First-principles data

Crystal; Case; expt.; Functional; Atomic volume [A^3/atom]
OII-HfO2; (100) in-plane biaxial strain of -0.75%; unstrained HfO2 (P21/c): volume 11.53 Å³/atom (diffraction); DFT-r2SCAN; 9.7